Simulation summary

At the r²SCAN+rVV10 level, cubic MgRhCoSi (F-43m) shows a density of states within about 0.2 eV of the Fermi energy of 0.387 states/eV per atom and an average Fermi velocity of 3.537 10⁵ m/s.
According to SCAN, a Rh dopant on a Ga site in wolframite-type GaTaO4 (on 1 of 4 sublattice sites) has a calculated largest eigenvalue gap in the neighborhood of the Fermi level of 2.145 eV and a calculated energy separation between the highest filled and lowest empty states of 2.145 eV. Experimentally, undoped GaTaO4 (P2/c) has a band gap of 4.61 eV (powder, diffuse reflectance).
According to rMS-RPBEl, the (100) surface plane of monoclinic Pt7Sn3 (C2/m) (slab thickness = 15.2 Å) has an electron work function of 4.3 eV.
At the DFT-r2SCAN level, La2MnGaO6 (R-3) shows a density of states within about 0.4 eV of the Fermi energy of 0.174 states/eV per atom, a spin polarization near EF of 100 % and a largest local spin magnetic moment μ_spin of 3.513 Bohr magnetons.
At the DFT-r2SCAN level, Lu2W3O12 (C2/c) shows a volume per atom of 13 Å^3/atom.
At the SCAN+rVV10 level, a Fe dopant on a Mn site in tetragonal RbK2Mn2F7 (I4/mmm) (on 1 of 4 sublattice sites) (remark: not the ground state) shows a net spin magnetic moment per cell of 19 Bohr magnetons and a largest local spin magnetic moment μ_spin of 4.610 Bohr magnetons.
According to SevenNet-l3i5 (machine-learned potential), Ba3SrPt4In8 (Cm) has a volume per atom of 27 Å^3/atom.
According to PET-OMat-S (machine-learned potential), the (100) surface plane of tetragonal LaScP (I4/mmm) (slab thickness = 4.2 Å) has a surface formation energy of 0.7 J/m².
According to DFT-HSE06, hexagonal LiBeAs (P6_3mc) has a volume per atom of 13 Å^3/atom. Experimentally, LiBeAs (P4/nmm) has a volume of 14.57 Å³/atom (diffraction).
According to DFT-PBEsol, a neutral Hf-on-Nb antisite in HfNbN2 (Pbcm) (32-atom cell, from the pure elements) has a defect formation energy of -1.0 eV.
According to DFT-r2SCAN, the (100) surface plane of monoclinic V5Mo2 (C2/m) (slab thickness = 4.5 Å) has an avg. NN distance rNN of 2.350 angstrom, a slab thickness between the outermost nuclei of 3.371 angstrom and a smallest interatomic separation of 2.285 angstrom.
At the r²SCAN+SOC level, NbRuAu (Cmcm) shows a calculated VBM–CBM gap of 0.0 eV.
At the DFT-PBEsol level, a vanadium dopant on a Zn site in cubic ZnTe (F-43m) (V doping level: 6.25%) shows a net spin magnetic moment per cell of 3 Bohr magnetons and a largest local spin magnetic moment μ_spin of 2.494 Bohr magnetons.
According to DFT-HSE06, Fe substituting for Co (site 1 of 2) in Co3C2Se2O10 (C2/m) (1 in 6) (remark: doubtful) has a calculated largest eigenvalue gap in the neighborhood of the Fermi level of 2.714 eV.
According to DFT-r2SCAN, Ge substituting for As in a sheet of MnAsS4 (1 in 6) has a density of states within about 0.4 eV of the Fermi energy of 0.168 states/eV per atom, a spin polarization near EF of -7.80 %, a net spin magnetic moment per cell of 13.79 Bohr magnetons and a largest local spin magnetic moment μ_spin of 2.828 Bohr magnetons.
According to r²SCAN+rVV10, a neutral O monovacancy (site 1 of 2) in tetragonal Sr2Ti2O5 (P4/mmm) (36-atom simulation cell, with respect to the elemental phases) has a defect formation energy of 5.6 eV.
According to DFT-HSE06, the (110) surface of KTlSe3 (Cmc21) (18.0 Å film) has an ionization energy of 5.1 eV.
At the DD-RSH-CAM level, a Pd dopant on a Ge site in tetragonal GeS2 (I-42d) (on 1 of 10 sublattice sites) (remark: doubtful) shows a calculated largest eigenvalue gap in the neighborhood of the Fermi level of 1.511 eV. Experimentally, undoped GeS2 (phase not stated) has a band gap of 3.4 eV.
At the r²SCAN-L level, a neutral Y monovacancy (3-fold site) in rhombohedral Y3N2 (R-3m) (35-atom simulation cell, N-rich chemical potentials) (remark: doubtful: it includes the strain energy of another functional's geometry) shows a defect formation energy of 0.0 eV.
According to rVV10, Ni substituting for V (4-fold site) in β-V2O5 (P21/m) (1 in 8) has a calculated largest eigenvalue gap in the neighborhood of the Fermi level of 0.264 eV and a calculated energy separation between the highest filled and lowest empty states of 0.264 eV. As measured, undoped V2O5 (Pmmn) has a band gap of 2.3 eV.
At the DFT-r2SCAN level, monoclinic Sr2Mg2SiSn (P2_1/m) shows an average distance d_avg from Si to the 4 nearest atoms of 2.826 angstrom.
According to HSE12+SOC, the (110) surface plane of tetragonal Fr5HF4 (I4/m) (slab thickness = 13.7 Å) has an electron affinity χ of 0.6 eV.
At the r²SCAN-L level, a neutral Sc vacancy (8-fold site) in MgSc4PtCu2 (R-3m) (32-atom cell) shows a density of states within about 0.4 eV of the Fermi energy of 0.806 states/eV per atom.
According to HSE12s, the (001) surface plane of monoclinic IrSiTe (P2_1/c) (slab thickness = 14.5 Å) (remark: doubtful: it includes the strain energy of another functional's geometry) has a surface formation energy of 1.2 J/m².